DFT results

Compound & Symmetry & Case & experimental value & Theory & Remark & Result \\
\hline
SnGeSb4Se8 & Cm & +1.5% biaxial strain in the (010) plane & - & PET-OMat-S (machine-learned potential) & - & energy relative to the unstrained cell 1.763 meV/atom; mean in-plane stress, positive in tension 0.145 GPa \\
Fe$_3$Pt$_2$Re$_3$ & Amm2 & - & - & GGA-PBEsol & - & density 17.57 g/cm³; mean distance to the nearest neighbour 2.530 Å; lattice constant a 4.226 Å; lattice constant b 5.401 Å; lattice constant c 9.244 Å; mean distance from the Fe site to its 12 nearest neighbours 2.637 Å \\
δ′-NTi$_2$ & I4$_1$/amd & +2% isotropic strain within the (001) plane & - & GGA-PBEsol & - & strain normal to the (001) plane -1.188 % \\
Ag$_5$Al$_5$Gd$_2$ & Pmmm & - & - & PBE+U & - & formation energy -0.3 eV per atom \\
In$_2$O$_7$Si$_2$ & C2/m & +2% isotropic strain within the (001) plane & - & GGA-PBE & - & electron effective mass 0.33 electron masses \\
CsCl-type CoFe & - & - & - & GGA-PBE & doubtful & mean Fermi velocity 3.893 10⁵ m/s \\
ordered Mg$_{0.5}$Zn$_{0.5}$O & Cm & uniaxially strained by +3% along [010] & - & r2SCAN+rVV10 & - & electron effective mass 0.28 electron masses \\
ordered Sn$_{0.5}$Ge$_{0.5}$C$_7$ & P-4m2 & +0.5% isotropic strain within the (001) plane & - & r²SCAN & - & energy relative to the unstrained cell 0.760 meV/atom; mean in-plane stress, positive in tension 3.347 GPa \\
ordered InTe$_{0.5}$Se$_{0.25}$S$_{0.25}$ & P3m1 & uniaxially strained by +1% along [11-20] & - & PBE+D3(BJ) & - & mean transverse strain -0.307 % \\
H$_4$K$_2$Pt & I4/mmm & - & - & MACE-MPA-0 (machine-learned potential) & - & bulk modulus 20 GPa \\
MoNa$_2$O$_6$Ti & R3 & -1.5% isotropic strain within the (0001) plane & - & DFT-LDA & - & volume 11 Å³ per atom \\
cubic SrZrO3 & Pm-3m & at 2.5 GPa & SrZrO3 (Pnma) at ambient pressure: volume = 13.79 Å³/atom (diffraction) & GGA-PBE & - & volume 14 Å³ per atom \\